Calculated properties

formula; space group; system; method; result; experimental value
YScAl₂O₆; P2₁/c; -; PBEsol; "volumetric mass density 4.174 g cm⁻³; mean NN distance 1.843 Å; cell parameter a 5.166 Å; unit cell dimension b 5.194 Å; c 9.742 Å; conventional unit cell angle β 120.2 degrees"; -
La₂TiCoS₆; Fm3̄m; -; PBEsol; "volumetric mass density 5.080 g cm⁻³; mean NN distance 2.426 Å; cell parameter a 9.103 Å; average Co-site bond length (6 nearest neighbors) 2.211 Å"; -
Ba3SrTa2O9; P-3m1; -; PBEsol; "volumetric mass density 7.219 g cm⁻³; mean NN distance 2.171 Å; cell parameter a 5.913 Å; c 7.639 Å; average Ta-site bond length (6 nearest neighbors) 2.012 Å"; a = 5.95, c = 7.47 Å (powder)
B1 sodium hydride; -; -; PBEsol; "volumetric mass density 1.447 g cm⁻³; mean NN distance 2.397 Å; cell parameter a 4.794 Å; average Na-site bond length (6 nearest neighbors) 2.397 Å"; density 1.36 g/cm³ (rock-salt), a = 4.88 Å (rock salt, X-ray diffraction)
zinc-blende InSb; F-43m; +0.5% uniaxial strain along [001]; PBE; "volumetric mass density 5.370 g cm⁻³; mean NN distance 2.875 Å; shortest bond length from In to its first coordination sphere 2.875 Å; maximum distance from In to its first-shell neighbors 2.875 Å; ⟨ε_⊥⟩ -0.176 %"; unstrained InSb (F-43m): density 5.78 g/cm³ (300 K)
cubic cesium tin(IV) bromide; -; -; PBEsol; "volumetric mass density 4.547 g cm⁻³; mean NN distance 2.890 Å; cell parameter a 10.81 Å; average Cs-site bond length (12 nearest neighbors) 3.822 Å"; a = 10.8 Å
Mg₃ZnS₄; Cmmm; -; PBE; "volumetric mass density 3.150 g cm⁻³; mean NN distance 2.587 Å; cell parameter a 7.342 Å; unit cell dimension b 10.41 Å; c 3.675 Å; average S-site bond length (6 nearest neighbors) 2.599 Å"; -
K₂CoSe₂; Ibam; antiferromagnetic order between adjacent (010) planes; PBEsol; "volumetric mass density 3.583 g cm⁻³; mean NN distance 2.731 Å"; -